Tl3Cl2I in P-6m2, (11-20) surface, 9.2 Å film
functional: DFT (LDA)
electron affinity: 3.2 eV

ZnCdO2, (110) film, about 9 Å thick ({100} on the underlying cubic axes), with Ca for the outermost Cd
functional: HSE03
electron affinity: 3.1 eV

magnesium tetrahydroaluminate, isolated sheet
functional: PBE+D3(BJ)
electron affinity: 3.2 eV

tin tetrafluoride in I4/mmm, No. 139, isolated sheet, 4-layer-thick film
functional: HSE06@PBE
electron affinity: 6.8 eV

Sb4Se3Te3 in C2/m, (010) surface, 4.1 Å film
functional: DFT (LDA)
electron affinity: 3.7 eV

In2Ga2AlP5 in R3m, (11-20) surface, 4.0 Å film
functional: DFT (r2SCAN)
electron affinity: 3.6 eV

rutile TiO2 in P42/mnm, (101) surface, 12.5 Å film
functional: DFT (r2SCAN)
electron affinity: 4.6 eV
experiment: TiO2 (rutile, P42/mnm): electron affinity 3.9 eV (approximate)

As₂Sb₂SeTe₄S, isolated sheet
functional: PBEsol+D3(BJ)
remark: doubtful
electron affinity: 4.7 eV

Al₃InAs₄(010) in Cm, No. 8, 10.2 Å slab
functional: DFT (PBEsol)
electron affinity: 4.0 eV

W₃S₅Te in Cm, No. 8, isolated sheet, 1L
functional: HSE06@PBE
remark: doubtful
electron affinity: 3.1 eV

In₃P₂As(100) in Imm2, No. 44, 4.2 Å slab
functional: DFT (PBE)
electron affinity: 3.3 eV

alpha-quartz GeO2 in P3221, (0001) surface, 7.6 Å film
functional: DFT (LDA)
electron affinity: 6.1 eV

CuPt-ordered Ga₂PAs(112̄0), 3.9 Å slab
functional: HSE06@PBE
electron affinity: 3.4 eV

beta-GaSe in P63/mmc, sheet, 3 layers
functional: PBE0@PBE
electron affinity: 3.3 eV
experiment: GaSe (phase not stated): electron affinity 3.35 eV

theta-aluminium oxide(110) in C2/m, No. 12, 11.4 Å slab
functional: DFT (PBE)
electron affinity: 3.2 eV
experiment: Al2O3 (phase not stated): electron affinity 1.92 eV

NaYS2 in R-3m, (11-20) surface, 8.0 Å film
functional: PBE0@PBE
electron affinity: 1.8 eV

magnesium dicarbide(001) in I4/mmm, No. 139, 16.9 Å slab
functional: HSE06@PBE
electron affinity: 4.4 eV

r-boron nitride in R3m, No. 160, isolated sheet, 1L
functional: HSE06@PBE
electron affinity: 1.0 eV
experiment: BN (cubic, F-43m): electron affinity -0.3 eV

GaSBr, isolated sheet
functional: hybrid DFT (HSE06)
electron affinity: 4.5 eV

Na₂ClF(110) in P4/mmm, No. 123, 13.3 Å slab
functional: hybrid DFT (HSE06)
electron affinity: 1.4 eV

TiSiC₂(101̄0) in P6₃mc, No. 186, 5.5 Å slab
functional: DFT (PBE)
electron affinity: 2.9 eV

Ag2S in Cmcm, (010) surface, 14.8 Å film
functional: DFT (PBE)
electron affinity: 4.2 eV
experiment: Ag2S (P21/c): electron affinity 3.66 eV

3C-carborundum(110), hydrogen-terminated film, 15.5 Å thick
functional: hybrid DFT (HSE06)
electron affinity: 3.1 eV

gallium(III) nitride(101̄0), 8.4 Å slab
functional: HSE06@PBE
electron affinity: 3.9 eV
experiment: electron affinity 4.06 eV ((10-10) face, scanning tunnelling spectroscopy in vacuum)